Simulation summary

NiZnGeO$_{4}$(001) surface [#91] / r2SCAN+U / ionization potential: 5.93 eV
InPtMg(110) surface [#216], slab: large / RPBE / adsorption energy of Cl by RPBE: -1.42 eV / adsorption energy of OH by RPBE: -0.82 eV / adsorption energy of Cl less that of OH by RPBE: -0.60 eV
AlCoMn [#107] / DFT-r2SCAN / bulk modulus: 151 GPa
Bi$_{2}$Si$_{2}$O$_{7}$ [#12], interstitial silver / r2SCAN, against HSE06's band edges / defect's donor level, below the conduction-band bottom: 1.23 eV / defect's deepest level, from the nearer band edge: 1.23 eV
cubic TaSrO$_{3}$ / DFT-r2SCAN / volume: 13.1 Å³ per atom
HgBi$_{8}$Ge$_{7}$Se$_{20}$ [#156] / r2SCAN+rVV10 / energy of formation: -0.31 eV per atom
CdHg$_{2}$Se$_{2}$S [#36] / the study of doping limits (r2SCAN+rVV10, against HSE06's band edges) / n-type doping limit below the conduction-band bottom: -0.77 eV / p-type doping limit above the valence-band top: 0.03 eV / lower doping limit: -0.77 eV
Sc$_{6}$BiSe$_{5}$ [#12] / r2SCAN+rVV10 / energy of formation: -1.65 eV per atom
kotulskite (PdTe) [P63/mmc] / revTPSS / volume: 21.1 Å³ per atom [experiment: volume 21.17 Å³/atom (diffraction)]
InB$_{3}$O$_{6}$ [#5] / a fit to the RPA's screening (on r2SCAN's bands) / inverse range of the screening: 1.38 Å⁻¹
MgBa$_{3}$O(100) surface [#221] / r2SCAN+rVV10 / surface energy: 0.48 J/m²
Ga$_{3}$AuY$_{2}$ [#156] / DFT-r2SCAN / elongation of the equilibrium shape: 1 / flatness of the equilibrium shape: 1.196 / share of the equilibrium shape on its main form of face: 32 % / mean surface energy of the equilibrium shape: 1.26 J/m² / formation energy of a 5 nm particle: -0.612 eV per atom / sphericity of the equilibrium shape: 0.95
TiAcGe$_{3}$ [#194] / DFT-r2SCAN / volume: 21.5 Å³ per atom
Ta$_{3}$O$_{6}$N [#8] / evGW0 from r2SCAN / least direct gap by evGW0: 4.18 eV
AlCdAgTe$_{3}$(130) surface [#20] / r2SCAN+rVV10 / semilocal ionisation energy: 5.43 eV / semilocal electron affinity: 3.97 eV
LiPdGa2 [Fm-3m] / DFT-r2SCAN / shear modulus: 35 GPa / Young's modulus: 93 GPa
BaPd3Sn [I4mm] / r2SCAN+rVV10 / density: 8.59 g/cm³ / energy above competing phases: 84 meV/atom / cohesive energy: 4.39 eV/atom / states at Fermi level: 0.30 per eV per atom
TiGeTe$_{6}$ [#12], interstitial sodium / the study of a defect (r2SCAN+rVV10, against HSE06's band edges) / defect's formation energy in mid-gap, under the growth that favours it: 0.90 eV / interstitial's formation energy in mid-gap, from its element: -0.92 eV
BiAuSr$_{2}$ [#225] / r2SCAN+rVV10 / calculated band gap: 0.63 eV
B (boron) [#58] / DFT-HSE06 / calculated least direct gap: 2.38 eV [experiment: band gap 2.1 eV (γ (orthorhombic))]
alacranite (As$_{8}$S$_{9}$) [#13], (11$\bar{1}$) slab / r2SCAN+rVV10 / surface energy: 0.15 J/m²
In$_{2}$Bi$_{2}$Te$_{5}$ [#164] / r2SCAN+rVV10 / energy of formation: -0.27 eV per atom
Y$_{7}$LaO$_{12}$ [#15] / DFT-HSE06 / calculated least direct gap: 5.64 eV / density: 5.20 g/cm³ / energy above competing phases: 13 meV/atom
Nb$_{4}$ScCu$_{8}$Y$_{3}$Sr$_{8}$O$_{32}$ [#1] / r2SCAN+U / largest atomic moment: 0.61 μB / magnetisation: 0.00 T / lead of parallel spins over the best other order: -156 meV per magnetic atom
Sr3(BO3)2 [R-3c] / DFT-r2SCAN / calculated least direct gap: 5.21 eV
V$_{2}$LuO$_{6}$ [#2] / r2SCAN+U / shear modulus: 68 GPa / Young's modulus: 168 GPa
Pr2Al2Ge [Immm], (121) surface / DFT-r2SCAN / surface energy: 0.83 J/m²
Sn7WO16 [Immm] / r2SCANh / energy of formation: -1.86 eV per atom
In$_{3}$AsS$_{2}$ [#71] / DFT-HSE06 / calculated band gap: 0.00 eV
CrOBr (chromium oxybromide) [#59] / r2SCAN+rVV10 / energy of formation: -1.80 eV per atom
γ-In2S3 [P-3m1] / the RPA on parting layers (on PBEsol's orbitals, with r2SCAN+rVV10's spacing and relaxation) / exfoliation energy by the RPA: 15.7 meV/Å²
BaSi$_{2}$O$_{5}$ (barium disilicate) [#64] / DFT-HSE06 / least vertical distance from the electrons' band to the next, near its edge, in HSE06, up to 5 eV: 0.50 eV